crystal & symmetry & system & method & remark & result & lab value \\
\hline
Pb2ZnBeN4 & I-4 & - & optPBE-vdW & - & volume per atom 13.7 Å³ per atom & - \\
NbTa2 & I4/mmm & - & GGA-PBEsol & - & volume per atom 17.6 Å³ per atom & - \\
HgCd3MgS5 & R3m & - & HSE & - & calculated Eg^dir 1.660 eV & - \\
TlRuIrSc3 & I4/mmm & - & HSE & - & density of electronic states g(E) within roughly 0.4 eV on either side of the Fermi level 0.237 states/eV per atom; highest Gamma-point phonon wavenumber of the calculated cell 344.6 cm⁻¹; mixing energy relative to Sc3Ru2Tl and Sc3Ir2Tl in the P4/mmm structure -28.69 meV/atom & - \\
CdZnBr4 & P2221 & - & HSE & - & calculated Eg^dir 4.162 eV & - \\
Zn2CdBe3Te6 & P3m1 & - & LDA & - & effective mass of electrons 0.13 m_e & - \\
Ba3In2O6 & I4/mmm & -1% biaxial strain in the (110) plane & M08-SO & - & calculated band gap Eg 4.37 eV & unstrained Ba3In2O6 (tetragonal, I4/mmm): band gap = 2.8 eV (powder) \\
AlGa2Ir3 & P4/mmm & +0.75% biaxial strain in the (001) plane & r²SCAN & - & unit-cell parameter a 3.037 Å; lattice constant c 8.982 Å; volumetric mass density 14.90 g/cm³; average nearest-neighbor distance 2.615 Å; minimum first-shell distance around Ir 2.607 Å; maximum first-shell Ir–neighbour separation r_max 2.623 Å & - \\
Ti2O3 & Immm & - & r²SCAN & - & volume per atom 10.5 Å³ per atom & Ti2O3 (R-3c): volume = 10.44 Å³/atom (diffraction) \\
Ga2AlMo3Sb3 & Fmm2 & -2.4% biaxial strain in the (100) plane & GGA-PBEsol & - & frequency of the lowest Γ-point optical mode (negative values denote imaginary frequencies) 105.5 cm⁻¹ & - \\
Al4CuRh2 & P4/mmm & - & GGA-PBEsol & without LO-TO splitting & maximum zone-center phonon frequency (no LO-TO splitting) 348 cm⁻¹ & - \\
GaB3N4 & P-43m & - & GGA-PBEsol & - & εs 9.1 & - \\
NaAsS2 & R-3m & - & GGA-PBEsol & - & frequency of the lowest Γ-point optical mode (negative values denote imaginary frequencies) 71.80 cm⁻¹; direction-averaged optical dielectric constant 11.12; n∞ (orientational average) 3.335 & - \\
8H-SiC & P63mc & +3% uniaxial strain along [0001] & PET-MAD-S 1.6 (machine-learned potential) & - & E(ε) − E(0) 13.67 meV/atom; uniaxial stress (tension positive) 14.03 GPa & - \\
Lu3YSb2Se2 & Cm & - & r2SCAN+SOC & - & formation energy from the elements -1.56 eV per atom & - \\
WRuCoPt & Pmmm & on the lattice of WRuCoNi & r²SCAN & without LO-TO splitting & maximum zone-center phonon frequency (no LO-TO splitting) 275 cm⁻¹ & - \\